Calculated properties

tetragonal Hf$_3$Ge$_2$ (space group P4/mbm, no. 127); DFT-PBE; a 7.165 angstrom; lattice parameter c 3.705 angstrom; vs experiment: a = 7.06, c = 3.72 Å (U3Si2 type)
spinel CdCr2O4 (space group Fd-3m); DFT-r2SCAN (remark: in its own antiferromagnetic order); magnetic moment per atom 0.00 μB per atom
cubic Mo (space group Im$\bar{3}$m, no. 229); vdW-DF3-opt2; volume per atom 15.6 Å³/atom; vs experiment: volume 15.57 Å³/atom (diffraction)
C14 ScMn$_2$, with r2SCAN cell and atomic positions; RPA; binding energy per atom relative to free atoms 3.05 eV atom⁻¹
L12 FeNi3 (space group Pm-3m); r2SCAN0; volume per atom 11.1 Å³/atom; vs experiment: volume 11.14 Å³/atom (diffraction)
spinel MnV$_2$O$_4$; vdW-DF2; volume per atom 11.5 Å³/atom; vs experiment: volume 11.04 Å³/atom (diffraction)
BaHgS2 (space group Pmc21), on the r2SCAN+rVV10 structure; DFT-HSE06; calculated band gap 1.97 eV
orthorhombic LaRhO$_3$ (space group Pnma, no. 62); MS2; a 5.732 angstrom; unit-cell parameter b 7.884 angstrom; lattice parameter c 5.494 angstrom; vs experiment: a = 3.94 Å (perovskite type, on the paper's own axes)
AsSeI (space group P21/c), on the r2SCAN+rVV10 structure; HISS; calculated band gap 2.33 eV
rock-salt SnTe, geometry optimized at the r²SCAN+rVV10 level; DFT-HSE06; calculated minimum direct band gap 0.17 eV; vs experiment: band gap 0.2 eV
monoclinic KEuSiS$_4$ (space group P2$_1$, no. 4), with r2SCAN cell and atomic positions; DFT-HSE06; calculated band gap 0.99 eV; vs experiment: band gap 1.72 eV
tetragonal Pb$_4$Ga$_4$GeS$_{12}$ (space group P$\bar{4}$2$_1$c, no. 114), with r2SCAN cell and atomic positions; r2SCAN with spin-orbit coupling; calculated band gap 2.36 eV; vs experiment: band gap 2.35 eV (tetragonal, approximate)